Q: What does DD-r²SCANH with spin-orbit coupling give for GaPO₄ in I4̄?
A: The calculated band gap is 9.61 eV.
As measured, GaPO4 (P3121) has a band gap of 7.1 eV.

Q: What does r²SCAN+rVV10 give for a (112̄0)-oriented surface of ordered Mg₀.₅Cd₀.₅Te₀.₅S₀.₅ in R3m?
A: The ionization potential is 5.44 eV.

Task: estimate the DFT (r2SCAN) result for a (114)-oriented surface of Sc₃Ni₃Zn in Cmcm (spin-restricted).
Answer: work function 3.77 eV

Task: estimate the anisotropic Eliashberg theory in r²SCAN result for NbSi in Cmcm.
Answer: superconducting temperature by anisotropic Eliashberg theory in r2SCAN, with any correction for spin-orbit coupling 6.9 K

Q: What does optB86b-vdW give for Ti₂CN in R3̄m?
A: The density is 5.19 g/cm³, the energy above competing phases is 7 meV/atom and the states at Fermi level is 0.34 per eV per atom.

Q: What does hybrid DFT (HSE06) give for Ga2GeS in I-42d?
A: The calculated band gap is 1.57 eV.

Q: What does r²SCAN+D4, from the optical spectrum give for Nb₃Se₄ in P6₃/m?
A: The plasma energy of the free electrons is 1.68 eV.

Q: What does HSE06+D3 give for geikielite (MgTiO3) in R-3?
A: The volume is 9.9 Å³/atom.
Experimentally, it has a volume of 10.25 Å³/atom (diffraction).

Q: What does r²SCAN with the coupling to phonons give for ZrTi₃As₄ in P3m1?
A: The Sommerfeld coefficient γ in r2SCAN, with any correction for spin-orbit coupling is 10.32 mJ/(mol K²).

Q: What does r²SCAN, from the optical spectrum give for NbWB₂ in Amm2?
A: The plasma energy of the free electrons is 6.25 eV.

Q: What does DFT (r2SCAN) give for Sc₄Pt₃Ga in R3̄m?
A: The volume is 18.0 Å³/atom.

Task: estimate the r²SCAN, at 300 K with vibrations result for Mg2VRh5B2 in P4/mbm.
Answer: volume at 300 K with vibrations by r2SCAN 12.83 Å³ per atom

Task: estimate the DFT (r2SCAN) result for a (100)-oriented surface of BaY₄Si₅O₁₇ in P2₁/m.
Answer: surface energy 1.24 J/m2

Task: estimate the DFT (r2SCAN) result for Ra10(PO4)6S in P-3.
Answer: bulk modulus 61 GPa

Task: estimate the hybrid DFT (HSE06) result for Sr₆CdHf(BO₃)₆ in R3̄.
Answer: calculated band gap 5.85 eV

Q: What does DFT (r2SCAN) give for CuZnGaTe3 in Cm?
A: The density is 5.80 g/cm³, the energy above competing phases is 13 meV/atom and the cohesive energy is 2.91 eV/atom.

Task: estimate the r²SCAN+rVV10 result for a (310)-oriented surface of LiSn in Fd3̄m (remark: perhaps lowered by a distortion).
Answer: surface energy 0.25 J/m2

Task: estimate the DFT (r2SCAN) result for ordered Mg₀.₅Zn₀.₅TiO₃ in R3.
Answer: shear modulus 81 GPa and Young's modulus 211 GPa

Q: What does r²SCAN, from the optical spectrum give for PrThPd₆ in Fm3̄m?
A: The plasma energy of the free electrons is 4.28 eV.

Q: What does r²SCAN with spin-orbit coupling give for lisiguangite (BiCuPtS₃)?
A: The spin splitting at the conduction edge in r2SCAN is 280 meV, the linear coefficient of the conduction edge's spin splitting in r2SCAN is 1.70 eV Å, the share of Rashba's pattern in the conduction edge's spins in r2SCAN is 0.00 %, the share of the conduction edge's spins on one axis in r2SCAN is 98 %, the overall share of the conduction edge's spins on one axis in r2SCAN is 95 % and the valley splitting of the valence edge in r2SCAN is 0.000 meV.

Task: estimate the phonons at Γ and the response to a field (r²SCAN) result for BaCaSn in Pnma (temperature: 900, bands: hse06, carriers: electrons, doping: 19).
Answer: static permittivity, as AMSET was given it 26.0 and polar phonon's effective energy 15 meV

Q: What does DFT (r2SCAN) give for the (0001) surface of ScMn6Sn6 in P6/mmm?
A: The surface energy is 0.80 J/m2.

Q: What does r²SCAN, on the structure from HSEsol, of the electrons alone, at long wavelengths give for Sr₃Al₂As₄ in Pnma?
A: The refractive index in r2SCAN is 2.859 and the birefringence in r2SCAN is 0.129.

Q: What does Boltzmann equation in r²SCAN+rVV10 give for AlSiS in R-3m?
A: The share of the lattice thermal conductivity that is tunnelling between modes at 300 K by the Boltzmann equation in r2SCAN is 0.30 % and the mean width of the phonons, as a share of their frequency, at 300 K by the Boltzmann equation in r2SCAN is 0.52 %.